NbO(PO4) (Pna21): calculated and measured properties

Volume. Calculations give 14.51 Å³/atom with r²SCAN. Experiment gives 14.13 Å³/atom (diffraction).